Simulation summary

| Formula | Symmetry | Case | Theory | Remark | Result | experimental value |
|---|---|---|---|---|---|---|
| Al$_2$HgSe$_2$ | R$\bar{3}$m | - | rev-vdW-DF2 | - | density 4.97 g/cc | - |
| WNb$_{12}$Bi$_3$O$_{36}$ | P1 | - | DFT (r2SCAN) | the magnetic order is undecided | maximum magnetic moment on an individual atom 1.21 μB; net magnetization 0.05 T; FM stabilisation energy against the most favourable competing order 0.0 meV per magnetic atom | - |
| MnP-type PdGe | Pnma | compare: elements | RPBE | - | V$_{RPBE}$ 16.99 Å³/atom; energy of formation E$_f$ at the RPBE level -0.426 eV per atom | volume = 15.75 Å³/atom (diffraction) |
| ScTa(PO4)2(SO4) | Cc | - | hybrid DFT (HSE06) | - | computed E$_g$ 4.9 eV | - |
| Ba$_{24}$Si$_7$O$_{40}$P | I$\bar{4}$m2 | - | r²SCAN0 | - | computed E$_g$ 0.0 eV | - |
| Hf$_{23}$CuN$_{12}$ | Pmm2 | - | DFT (r2SCAN) | - | heat of formation -1.3 eV per atom | - |
| LaSeS(10$\bar{2}$) surface | P2$_1$/c | - | DFT (r2SCAN) | - | surface energy per unit area 0.6 J/m2 | - |
| Fe8Al3 | R-3m | - | DFT-PBEsol | - | magnetic moment 0.0 Bohr magnetons per atom | - |